First-principles data

Crystal  Space group  Case  Functional  Remark  Result  expt.
Y5In3  C2  -  r2SCAN  -  unit-cell edge length a 13.65 Å; cell parameter along the b axis 12.24 Å; c-axis length 12.14 Å  -
tetragonal Sr$_2$AuGa$_4$Ge$_3$  P$\bar{4}$m2  Ag on the Au site (AgAu), 1 out of 4  optPBE-vdW  -  D(E) averaged from about 0.4 eV below to about 0.4 eV above E$_F$ 0.319 states/eV per atom  -
BaZnOS  Pca21  (100) surface, 12.5 Å film  HSE06  -  EA 1.73 eV  -
rhombohedral AgSnBi (11$\bar{2}$0)  R$\bar{3}$m  4.5-Å-thick slab  r2SCAN  -  average nearest-neighbour interatomic distance 2.831 Å; film thickness t from the outermost nuclear positions 2.786 Å; minimum interatomic distance 2.686 Å  -
tetragonal TiTaMo$_2$ (1 1 0)  P4mm  11.1-Å-thick slab  mBEEF  -  D(E) averaged from about 0.2 eV below to about 0.2 eV above E$_F$ 0.983 states/eV per atom  -
tetragonal Ti$_4$Ru$_5$Si  P4/mmm  neutral Ti on the Ru site (TiRu) (site 1 of 3), supercell of 40 atoms  r2SCAN+SOC  -  D(E) averaged from about 0.4 eV below to about 0.4 eV above E$_F$ 0.354 states/eV per atom  -
V5Ru6Si  Cmmm  -  HSE06  -  computed E$_g$ 0.00 eV  -
triclinic Ni$_5$SbGe$_2$S$_8$  P1  dopants on nearby sites  LDA  doubtful: it includes the strain energy of another functional's geometry  pair association energy (negative favors association) -0.638 eV  -
tetragonal La$_4$Sn$_2$O  I4/mmm  -  PBEsol  without LO-TO splitting  highest optical phonon frequency at Γ 364 cm^-1  -
monoclinic Ni$_3$Pt$_5$Pd$_6$Al$_2$  C2  -  EAM (force field)  -  arithmetic mean of the Voigt and Reuss shear moduli 60.60 GPa; Hill-averaged Young's modulus 166.3 GPa; frequency of the highest optical mode at Γ in the computed cell 309.8 cm^-1; mixing energy relative to Pt$_4$Pd$_3$Al and Ni$_4$Pd$_3$Al in the I4/mmm structure -25.45 meV per atom; ν$_{VRH}$ 0.372; isotropic aggregate V$_P$ 4.690 km s⁻¹  -
orthorhombic ordered PbSe$_{0.5}$Te$_{0.5}$ (1 0 0)  Pmmn  13.3-Å-thick slab  HSE12  -  computed smallest direct gap 1.280 eV  bulk PbSe0.5Te0.5 (alloy, Fm-3m): band gap 0.3 eV (300 K, optical gap)
rhombohedral BaOsF$_6$  R$\bar{3}$  -  HISS  doubtful  electron effective mass m* 8.51 m_0  -